monoclinic Tl$_{7}$S$_{5}$ (C2/m) | r²SCAN | average volume per atom 29.5 Å^3/atom
tuite (tricalcium orthophosphate) | r2SCAN+rVV10 | average volume per atom 11.2 Å^3/atom [lab value: volume = 11.42 Å³/atom (diffraction)]
monoclinic TlBSe$_{3}$ (Cc) | r2SCAN+rVV10 | average volume per atom 24.0 Å^3/atom [lab value: volume = 24.00 Å³/atom (diffraction)]
Mn11Pb8 (Pnma) | r²SCAN | average volume per atom 21.2 Å^3/atom
orthorhombic La$_{2}$FeN$_{3}$ (Immm) | r2SCAN+rVV10 | average volume per atom 14.8 Å^3/atom
Fe8Al (I4/mmm) | r²SCAN | average volume per atom 11.9 Å^3/atom
La3Al5O12 (Ia-3d) | HSE | average volume per atom 11.9 Å^3/atom
orthorhombic Y$_{3}$AlS$_{6}$ (Cmc2$_{1}$) | r2SCAN+rVV10 | average volume per atom 22.6 Å^3/atom
tetragonal Y$_{2}$Os (I4/mcm) | r²SCAN | average volume per atom 24.5 Å^3/atom
tetragonal BiCu$_{3}$Se$_{4}$ (I$\bar{4}$2m) | r²SCAN | average volume per atom 23.4 Å^3/atom
tetragonal Al$_{4}$CON$_{2}$ (I$\bar{4}$2m) | r2SCAN+rVV10 | average volume per atom 10.7 Å^3/atom
orthorhombic Ca$_{3}$Mg$_{4}$Ga$_{4}$ (Immm) | r²SCAN | average volume per atom 23.5 Å^3/atom